| Compound | Space group | Case | Method | Remark | Result | experiment |
|---|---|---|---|---|---|---|
| TaVO5 | I4mm | - | DFT (PBE) | - | average volume per atom 17.3 Å³/atom | TaVO5 (Pnma): volume = 16.19 Å³/atom (diffraction) |
| Rb2Fe2O3F2 | C2/m | - | r2SCAN meta-GGA | - | total magnetic moment per atom 0.00 μB per atom | - |
| GeSiO4 | C2 | (001) plane strained biaxially by -0.75% | DFT (PBE) | - | strain energy 0.645 meV per atom; average in-plane stress (tensile positive) -0.533 GPa | - |
| LaScSi2O7 | C2 | - | PBE0 | - | calculated band-gap energy 7.43 eV | - |
| RuV2NbO8 | Cm | uniaxially strained by +2.25% along [001], zero transverse strain | DFT (PBEsol) | - | average DOS within approximately ±0.4 eV of the Fermi level 0.350 states/eV per atom; spin polarization near EF 42.09 %; maximum atom-resolved spin moment 0.767 Bohr magnetons; strain energy 3.920 meV per atom; uniaxial stress (tension positive) 5.057 GPa | - |
| Ge3SiO8 | P2/m | ε_biax = +2.4% in the (010) plane, all other strains zero | DFT (PBEsol) | - | hole eff. mass (directional harmonic avg.) 1.358 m0; average in-plane stress (tensile positive) 10.39 GPa | - |
| MnCrO4 | - | nanosheet, keeping the FeCrO4 lattice | DFT (PBEsol) | doubtful | maximum atom-resolved spin moment 2.799 Bohr magnetons | - |
| Ta2WC3 | P-3m1 | - | r2SCAN meta-GGA | - | formation enthalpy -0.39 eV atom⁻¹ | - |
| tetragonal ZrO2 | - | - | vdW-DF-cx | - | min. optical phonon freq. at Γ (imag. as negative) 115.0 cm^-1 | - |
| Cu3AgBr4 | P-43m | -2% biaxial strain in the (001) plane | DFT (PBE) | - | average volume per atom 25.2 Å³/atom | - |
| GeBiSbSe4 | - | nanosheet | HSE06@PBE | - | calculated band-gap energy 1.21 eV | - |
| CaF2-type CoSi2 | - | - | SCAN | - | average DOS within approximately ±0.2 eV of the Fermi level 0.320 states/eV per atom; mean Fermi speed 7.984 10⁵ m/s | - |
| LiCl | Fm-3m | at 3 GPa | GLLB-SC | - | conduction-band effective mass 0.46 m0 | - |
| Se5Te | C2 | (010) plane strained biaxially by +3% | DFT-LDA | - | strain energy 11.23 meV per atom; average in-plane stress (tensile positive) 2.317 GPa | - |
| InGaAl2Sb4 | P1 | P1 ordering, 50% unlike pairs | PET-OMAD-S+D3(BJ) (machine-learned potential) | - | average volume per atom 29.2 Å³/atom | - |
| TiSi | Cmmm | (001) plane strained biaxially by +3% | LAK | - | average volume per atom 15.3 Å³/atom | - |
| Ga2AlBAs4 | P3m1 | -1.5% uniaxial strain parallel to [1-100] | DFT (PBEsol) | - | average volume per atom 20.2 Å³/atom | - |
| InAl2P3 | P3m1 | - | PBE+D3 | - | conduction-band effective mass 0.35 m0 | - |
| HfWO5 | I4mm | - | DFT-LDA | doubtful: it includes the strain energy of another functional's geometry | formation enthalpy -2.87 eV atom⁻¹ | - |
| InAl3N4 | P3m1 | at 4 GPa | DFT (PBE) | - | hole eff. mass (directional harmonic avg.) 0.719 m0 | - |
| Zr4S4Te3Se | - | sheet, on the lattice of Sn4S4Te3Se | HSE06 hybrid DFT | doubtful | ionization potential 5.14 eV | - |
| Ag4Cu3Sn3 | Amm2 | at 10 GPa | rev-vdW-DF2 | - | average DOS within approximately ±0.2 eV of the Fermi level 0.312 states/eV per atom | - |
| AlIn3P4 | P-43m | - | PET-OMat-S (machine-learned potential) | without LO-TO splitting | highest optical phonon frequency at Γ 380 cm^-1 | - |
| wurtzite ZnSe | P6_3mc | - | PBE+D3(BJ) | - | average volume per atom 22.6 Å³/atom | volume = 22.39 Å³/atom (diffraction) |
| marcasite-type RuAs2 | Pnnm | - | DFT (PBE) | - | hole eff. mass (directional harmonic avg.) 0.287 m0 | - |
| V2S3Se | - | nanosheet, keeping the Sn2S3Se lattice | DFT (PBEsol) | - | total magnetic moment per atom 0.33 μB per atom | - |
| Al2NP | R3m | +0.8% uniaxial strain along [1-100] | r2SCAN meta-GGA | - | min. optical phonon freq. at Γ (imag. as negative) 162.6 cm^-1 | - |
| B2SbAs | P-4m2 | - | DFT (PBEsol) | - | elastic stiffness c33 230.6 GPa; elastic stiffness c44 119.4 GPa; ν (Hill average) 0.170; calculated Vickers hardness (empirical relation) 15.35 GPa; polycrystalline P-wave velocity 6.660 km s⁻¹; transverse acoustic velocity vT in polycrystalline form 4.200 km s⁻¹ | - |
| Co2Ag | I4/mmm | (001) plane strained biaxially by -2.4% | DFT (PBEsol) | - | average volume per atom 12.4 Å³/atom | - |
| PbC3 | P-4m2 | - | rev-vdW-DF2 | - | average DOS within approximately ±0.2 eV of the Fermi level 0.373 states/eV per atom; mean Fermi speed 6.571 10⁵ m/s | - |
| La3AlO6 | Pm | - | r2SCAN meta-GGA | doubtful | hole eff. mass (directional harmonic avg.) 5.438 m0 | - |
| CdZn6O7 | Imm2 | (010) plane strained biaxially by +1.6% | DFT-LDA | doubtful: the gap is so narrow that the bands may be inverted | hole eff. mass (directional harmonic avg.) 0.190 m0 | - |